Calculated properties

LaCu2Sn2 (space group P4/nmm), (100) surface, 6.7 Å film by PBEsol -> surface energy 1.1 J/m2
MoO3 (space group P4/nmm) by PBEsol -> volume 14 Å³/atom; vs observed: MoO3 (Pnma): volume = 12.69 Å³/atom (diffraction)
trigonal Te (space group P3_121) by r²SCAN+D3(BJ) -> volume 35 Å³/atom; vs observed: volume = 33.77 Å³/atom (diffraction)
Si2GeN4 (space group P21/m), neutral O interstitial, 28-atom cell, from the pure elements by MACE-MPA-0 (machine-learned potential) -> formation energy 1.8 eV
HfZrTiN3 (space group Imm2) by PET-MAD-S 1.6 (machine-learned potential) -> bulk modulus 224 GPa
La3Sn7 (space group Cmmm) by r2SCAN -> density of states within about 0.2 eV of the Fermi level 0.489 states/eV per atom
wurtzite AlN (space group P63mc), (11-20) surface, 6.3 Å film by HSE06 -> ionization energy 6.7 eV; vs observed: AlN (P63mc): ionisation energy = 9.5 eV (air-exposed epitaxial film, unchanged after sputter and anneal, synchrotron ARUPS)
RuIrO4 (space group P-42_1m), neutral vacancy on the O sublattice (V_{O}) (next to 1 Ir and 2 Ru), 24-atom cell by r2SCAN -> mean outward shift of the defect site's first shell of neighbours -0.082 Å, largest shift of a host atom 0.109 Å
PtNi2 (010) (space group P2_1/m), 5.3 Å film by PBE -> mean distance to the nearest neighbour 2.460 Å, distance between the film's outermost nuclei 3.933 Å, shortest distance between two atoms 2.431 Å
Ac4O4BrCl3 (space group I4mm) by MACE-MPA-0+D3(BJ) (machine-learned potential) -> formation energy -3.3 eV/atom
MgZnSnSiO6 (space group R3) by PBEsol -> lattice constant a 5.071 Å, lattice constant c 13.71 Å, density 5.426 g/cm³, mean distance to the nearest neighbour 1.879 Å, mean distance from Zn to its 3 nearest neighbours 1.970 Å, mean distance from Mg to its 3 nearest neighbours 2.061 Å
In6Se5S (space group Cm), sheet, 1 layer by PBE+D3(BJ) -> theoretical band gap 1.6 eV
CdCl2 (space group R-3m), neutral Cd vacancy, 48-atom cell by r²SCAN+D3(BJ) -> net spin moment of the cell 2 μB, largest spin moment on one atom 0.213 μB
TiMoN (110) (space group I4_1md), 7.4 Å film by vdW-DF-C09 -> density of states within about 0.2 eV of the Fermi level 0.823 states/eV per atom
Janus PtSSe (space group P3m1), 2D slab, 3 layers by optB88-vdW (remark: doubtful: the gap is so narrow that the bands may be crossed or inverted) -> theoretical smallest direct gap 0.713 eV
SnGeTe2, 2D slab by PBE+rVV10L (remark: doubtful) -> electron affinity 3.6 eV
Mg2STe (010) (space group Cm), 8.7 Å film by HSE06 -> ionization energy 6.2 eV
GaAlB2N4 (space group Cm) by PET-OMat-S+D3(BJ) (machine-learned potential) -> shear modulus (Hill average) 162.4 GPa, Young's modulus (Hill average) 400.5 GPa
PtSe2, neutral vacancy on the Pt sublattice (V_{Pt}) in a sheet, 36-atom cell by PBEsol -> theoretical widest gap near the Fermi level 0.463 eV, theoretical gap between filled and empty levels 0.463 eV
Ru5Pt3 (space group Pmm2), neutral Ru vacancy (site 1 of 5), 32-atom cell, Pt-rich by PBE -> formation energy 1.7 eV
orthorhombic InS (001), 3.9 Å film by PBEsol -> electron affinity 4.2 eV
Ga4ScAlN6 (space group Cm) by r²SCAN+D3(BJ) -> bulk modulus 191 GPa
Pb5SnS3Se3 (space group P1), Cl-on-S substitution (Cl_{S}) (next to 5 Pb and 1 Sn), 1 in 6 by MACE-MPA-0 (machine-learned potential) -> substitution energy -0.6 eV
BiSbSTe2 (space group R3m), 2D slab, 3 layers by PBE+D3(BJ) -> mean distance to the nearest neighbour 2.928 Å, height between the outermost atoms 26.57 Å, mean spacing of the layers 9.691 Å